First-principles data

La3Sb2Te4 (P21/m), no spin by r²SCAN => formation enthalpy -1.54 eV atom⁻¹
GdRhPd5Bi (P4/mmm) by r²SCAN => formation enthalpy -0.47 eV atom⁻¹
ScIr2Sb (I4/mmm) by r²SCAN => formation enthalpy -0.62 eV atom⁻¹
antimony trisulfide (Ama2) by r2SCAN+rVV10 => formation enthalpy -0.28 eV atom⁻¹ [measured: Sb2S3 (amorphous, orange): formation enthalpy = -36 kcal/mol (298 K)]
TlGaF4 (P4/mbm) by r²SCAN => formation enthalpy -2.63 eV atom⁻¹
Mn2ZnP2 (P42/nmc) by r²SCAN => formation enthalpy -0.45 eV atom⁻¹
K2MnPdF6 (P4/mmm) by r2SCAN+U => formation enthalpy -2.54 eV atom⁻¹
CsThCl5 (Pnma) by r2SCAN+rVV10 => formation enthalpy -2.53 eV atom⁻¹
ilmenite NaSbO3 (R-3) by optB86b-vdW => formation enthalpy -1.72 eV atom⁻¹
YbHfRe4 (P-3m1) by r²SCAN => formation enthalpy -0.28 eV atom⁻¹
CaLaCo2O6 (P21) by r²SCAN => formation enthalpy -2.25 eV atom⁻¹
Co8H (P-3m1) by r²SCAN => formation enthalpy 0.03 eV atom⁻¹
Co5Pd (P-62m) by r²SCAN => formation enthalpy 0.06 eV atom⁻¹
AuSbCl7 (C2) by r2SCAN+D4 => formation enthalpy -0.72 eV atom⁻¹
indium hydroxide (Cm) by r2SCAN+rVV10 => formation enthalpy -1.33 eV atom⁻¹ [measured: In(OH)3 (Im-3): formation enthalpy = -895 kJ/mol (298 K)]
brannerite-type magnesium metavanadate by r2SCAN+U => formation enthalpy -2.54 eV atom⁻¹ [measured: formation enthalpy = -2200 kJ/mol (298 K, Kubaschewski's thermochemical tables)]
Mn3Cu3SbAs2 (P-62m) by r²SCAN => formation enthalpy -0.14 eV atom⁻¹
Ti2V2C3P (P63/mmc) by r²SCAN => formation enthalpy -0.88 eV atom⁻¹
Li5Mg24 (I-43m) by GGA-PBEsol => formation enthalpy 0.04 eV atom⁻¹
ZnCr2TcO6 (R3) by r2SCAN+U => formation enthalpy -2.02 eV atom⁻¹
KLi2CrF6 (P4mm) by r2SCAN+U => formation enthalpy -3.06 eV atom⁻¹
germanium dioxide (I41/amd), no spin by r2SCAN+U => formation enthalpy -1.83 eV atom⁻¹ [measured: GeO2 (phase not stated): formation enthalpy = -580 kJ/mol (298 K)]
HgMnO3 (R-3c) by r2SCAN+U => formation enthalpy -1.16 eV atom⁻¹
BaSnS2 (P21/c) by GGA-PBE => formation enthalpy -1.33 eV atom⁻¹